Measurements on bulk BMn (Pnma) find a band gap of 0 eV (a metal, no gap). According to DFT (LDA), the (001) facet of β-BMn (4.1 Å film) (remark: doubtful) has a calculated band gap of 0.00 eV. According to PET-OMat-S (machine-learned potential), Rb4MoSe2S2 in Cmm2 has a shear modulus (Hill average) of 6.07 GPa, a Young's modulus (Hill average) of 15.45 GPa, a highest zone-centre vibration of the computed cell of 359.2 cm⁻¹, an energy of mixing from Rb4MoS4 and Rb4MoSe4 in the P-43m structure of 0.027 meV/atom, a Poisson's ratio (Hill average) of 0.273 and a longitudinal speed of sound in a polycrystal of 2.411 km/s. At the DFT (LDA) level, the (100) facet of As<sub>2</sub>Pd<sub>2</sub>Sr in I4/mmm, tetragonal (6.5 Å film) shows a work function of 4.12 eV. Experimentally, Se2Ta (P63/mmc) has a work function of 5.5 eV (film, 4 layers, in-situ ultraviolet photoemission). According to optB88-vdW, a 2D sheet of 1T-Se<sub>2</sub>Ta in P-3m1, trigonal (4 layers) has a work function of 4.99 eV. At the DFT-PBE level, the (110) facet of CoFeRuSi in F-43m, cubic (8.0 Å film) shows a calculated band gap of 0.00 eV. At the DFT-PBE level, the (010) facet of ordered RuP<sub>0.5</sub>As<sub>0.5</sub> in Pmc2<sub>1</sub>, orthorhombic (19.4 Å film) shows a surface energy of 1.87 J/m². At the DFT-PBEsol level, a neutral Vac<sub>W</sub> center in a sheet of SeTeW (36-atom cell) (remark: doubtful) shows a net spin moment of the cell of 2.039 μB. At the DFT (r2SCAN) level, Cd<sub>2</sub>MgO<sub>6</sub>Zn<sub>3</sub> in P31m, trigonal shows a volume of 13.2 Å³ per atom. At the MACE-MPA-0 (machine-learned potential) level, the (11-20) surface of Al2CS in R3m (8.5 Å film) shows a surface energy of 0.96 J/m². According to DFT (LDA), a neutral Vac<sub>O</sub> center (next to 3 Cd and 1 Zn) in CdO<sub>3</sub>Zn<sub>2</sub> in P3m1, trigonal (24-atom cell) has a calculated widest gap near the Fermi level of 1.136 eV and a calculated gap between filled and empty levels of 1.136 eV. At the DFT-PBE level, the (010) facet of ordered W<sub>0.6</sub>Mo<sub>0.4</sub> in Fmmm, orthorhombic (9.0 Å film) shows a surface energy of 3.08 J/m². At the r²SCAN+rVV10 level, the (11-20) surface of MgCdSe2 in R3m (10.8 Å film) shows an electron affinity of 3.90 eV.